When BiTeBr (P3m1) is measured, the smallest direct gap is 0.5 eV (295 K, absorption edge). With LDA, we obtain for monoclinic BiTeBr (P2₁/m, #11) a calculated minimum direct band gap of 1.202 eV.
With GGA-PBEsol, we obtain for trigonal SrCa₂Sb₂ (P3̄m1, #164) a calculated minimum direct band gap of 1.767 eV.
Calculations on rhombohedral In₃GaP₃As (R3m, #160) with HSE yield a calculated minimum direct band gap of 0.838 eV.
With HSE, we obtain for trigonal CsNaMg₂Sb₂ (P3̄m1, #164) (on the lattice of CsNaCd2Sb2) a calculated minimum direct band gap of 1.895 eV.
With WC, we obtain for orthorhombic LuAgOS (Cmme, #67) a calculated minimum direct band gap of 1.404 eV.
Calculations on monoclinic MgCdZn₂Se₂S₂ (C2, #5) (-0.75% biaxial strain in the (001) plane) with HSE yield a calculated minimum direct band gap of 2.744 eV, an E(ε) − E(0) of 0.701 meV atom⁻¹ and a mean in-plane normal stress in the tension-positive convention of -0.638 GPa.
When unstrained As2Se3 (phase not stated) is measured, the smallest direct gap is 2.2 eV (single crystal, optical absorption and photoconduction). Calculations on α-As₂Se₃ (-3% uniaxial strain along [001], other dimensions held) with HSE06+D3(BJ) yield a calculated minimum direct band gap of 1.910 eV, an E(ε) − E(0) of 7.786 meV atom⁻¹ and a uniaxial stress σ (positive in tension) of -3.621 GPa.
Calculations on rhombohedral Mg₄ZnO₅ (R3̄m, #166) (at 6 GPa) with HSE yield a calculated minimum direct band gap of 5.581 eV.
With HLE17, we obtain for orthorhombic Sc₃GaN₄ (Pmmm, #47) (+2.4% biaxial strain in the (010) plane, other dimensions held) a calculated minimum direct band gap of 0.954 eV.
With HSEsol, we obtain for Al3NP2 (P63mc) (at 7.5 GPa) a calculated minimum direct band gap of 0.907 eV.
Calculations on tetragonal Sr₂GeO₄ (I4/mmm, #139) (+1% biaxial strain in the (001) plane) with HSE yield a calculated minimum direct band gap of 4.875 eV.
With evGW0@PBEsol, we obtain for cubic Ba₄Zr₃PbO₁₂ (Im3̄m, #229) a calculated minimum direct band gap of 3.701 eV.
Calculations on trigonal SrMg₂P₂ (P3̄m1, #164) (+2.4% uniaxial strain along [0001]) with HSE yield a calculated minimum direct band gap of 2.801 eV.
Calculations on triclinic Hf₂SnS₅Te (P1, #1) with HISS+SOC yield a calculated minimum direct band gap of 1.688 eV.
Experiment gives Si3N4 (cubic spinel, Fd-3m) a band gap of 4.8 eV (powder, soft X-ray absorption and emission spectroscopy). With HSE, we obtain for beta-Si3N4 (P63/m) a calculated minimum direct band gap of 6.050 eV.
Experiment gives SrHfO3 (Pnma) a band gap of 6.1 eV (film, spectroscopic ellipsometry). With r²SCAN, we obtain for orthorhombic SrHfO₃ (Cmcm, #63) (on the lattice of SrPtO3) a calculated minimum direct band gap of 3.725 eV.